Calculated properties

U2V3P (P6_3/mmc, no. 194); DFT-r2SCAN; maximum local magnetic moment: 1.21 μB; magnetization: 0.00 T; absolute spin polarisation at the Fermi level: 0.0 %; magnetic energy difference ΔE = E_other − EFM (lowest-energy other order): -14 meV per magnetic atom
CoFe3Sc2O8 (Imm2, no. 44); r²SCAN+U; size of the bipolar splitting: 1.35 eV
cubic CdIn2S4; r²SCAN+rVV10; formation enthalpy: -0.82 eV atom⁻¹
tetragonal Mo2N; DFT-r2SCAN; average volume per atom: 11.9 Å^3/atom [expt.: volume = 11.76 Å³/atom (diffraction)]
AuIBr (P-1, no. 2); optB86b-vdW; magnetic moment per atom: 0.00 μB/atom
LiCu(CN)2 (P31m, no. 157); DFT-r2SCAN; theoretical density: 2.72 g/cm3; energy above the convex hull of competing phases: 283 meV per atom; atomization energy per atom: 5.08 eV atom⁻¹
SrPtH2 (R-3m, no. 166); DFT-HSE06; calculated band gap: 1.87 eV
TlBi2O4Br (Amm2, no. 38); r²SCANh; formation enthalpy: -1.07 eV atom⁻¹
Hf2NiPt (P2_1/m, no. 11), no spin; DFT-r2SCAN; average volume per atom: 17.4 Å^3/atom
α-Ta2C (P-3m1, no. 164); r²SCAN+rVV10; theoretical density: 15.09 g/cm3; energy above the convex hull of competing phases: -107 meV per atom; atomization energy per atom: 8.84 eV atom⁻¹; density of states at the Fermi level: 0.21 per eV per atom [expt.: density = 15.1 g/cm³ (298 K); Ta2C (hexagonal): cohesive energy = 8.58 eV per atom (atomization energy from thermochemical data at 298 K)]
KAgBr3 (Pnma, no. 62); HSEsol; maximum local magnetic moment: 0.21 μB; magnetization: 0.00 T
Ni2ZnB (Cmcm), no spin; DFT-r2SCAN; theoretical density: 8.08 g/cm3; atomization energy per atom: 4.43 eV atom⁻¹; density of states at the Fermi level: 0.451 per eV per atom
CuNbI6 (Amm2, no. 38); r²SCAN+rVV10; formation enthalpy: -0.41 eV atom⁻¹
NaMnBi (P4/nmm), transition: Néel; r²SCAN+rVV10 fit to orders, Monte Carlo; T_N (fit to magnetic configurations): 361 K [expt.: Néel temperature = 375 K (PbFCl type)]
Zr5GeSb3 (P6_3/mcm, no. 193); DFT-r2SCAN; magnetic moment per atom: 0.00 μB/atom
EuMgAg (Pnma, no. 62); DFT-PBE; theoretical density: 5.95 g/cm3; energy above the convex hull of competing phases: -44 meV per atom; atomization energy per atom: 2.28 eV atom⁻¹; density of states at the Fermi level: 0.84 per eV per atom
In2W3O12 (P2/c, no. 13); DFT-r2SCAN; average volume per atom: 12.4 Å^3/atom [expt.: In2W3O12 (Pbcn): volume = 18.38 Å³/atom (diffraction)]
PdRhTe2Br2 (C2/m); r²SCAN+rVV10; magnetic moment per atom: 0.00 μB/atom
AgAsSe2 (R-3m, no. 166); r²SCAN+rVV10; theoretical density: 6.70 g/cm3; energy above the convex hull of competing phases: 42 meV per atom; atomization energy per atom: 3.01 eV atom⁻¹
KSrMn2Sb4 (P4mm, no. 99); DFT-PBE; average volume per atom: 29.6 Å^3/atom
RaBaBr4 (P4/mmm, no. 123); r²SCAN+rVV10; average volume per atom: 38.9 Å^3/atom
SrPb3 (I4/mmm, no. 139); DFT (LDA); average volume per atom: 29.3 Å^3/atom [expt.: SrPb3 (P4/mmm): volume = 30.84 Å³/atom (diffraction)]
NaNi2AlO6 (Cm, no. 8), no spin; r²SCAN+rVV10; elastic shear modulus: 50 GPa; modulus of elasticity: 127 GPa
Ca2FeTiO6 (P2_1/c, no. 14); DFT-PBE; formation enthalpy: -2.55 eV atom⁻¹